compound	space group	lab value	theory	calculated band gap [eV]
Sr<sub>3</sub>Mg<sub>2</sub>Sb<sub>4</sub> (strontium magnesium antimonide)	C2/m	-	HSE	0.00
intermetallic RhIrAl<sub>2</sub>	P4/mmm	-	r²SCAN	0.00
CaEu<sub>2</sub>MoO<sub>6</sub> (calcium europium molybdenum oxide)	P2<sub>1</sub>/c	-	HSE	0.19
Rb<sub>3</sub>Co(NO<sub>3</sub>)Cl<sub>4</sub>	Pnma	-	HSE	4.83
Ba2BiTaO6	R-3	Ba2BiTaO6 (R-3): band gap = 3.2 eV (film, 40 nm, optical absorption)	HSE	3.62
TlCeSn<sub>2</sub>Br<sub>8</sub> (thallium cerium tin bromide)	P2/m	-	HSE	3.11
β′-As<sub>2</sub>Te<sub>3</sub>	-	As2Te3 (amorphous): optical gap = 0.83 eV (298 K, Tauc gap)	HSE	0.62
Sr<sub>2</sub>ZnP<sub>2</sub> (strontium zinc phosphide)	Ibam	-	HSE	1.40
FePuF5	C2/c	-	r2SCAN+U	1.24
C13H8Br2ClN3O2	P-1	-	HSE	2.93
Sr<sub>14</sub>Nb<sub>6</sub>O<sub>29</sub> (strontium niobium oxide)	P1	-	r²SCAN	3.79
intermetallic Rh<sub>6</sub>CuZn	C2/m	-	r²SCAN	0.00
Mn<sub>2</sub>AlO<sub>4</sub> (manganese aluminum oxide)	Pnma	-	HSE	1.81
AgIn2Bi	R3m	-	HSE	0.00
LiLa2VO6	P-1	-	r²SCAN	3.32
Na<sub>6</sub>Be<sub>8</sub>O<sub>11</sub> (sodium beryllium oxide)	P-1	-	GW (G0W0@r2SCAN)	7.01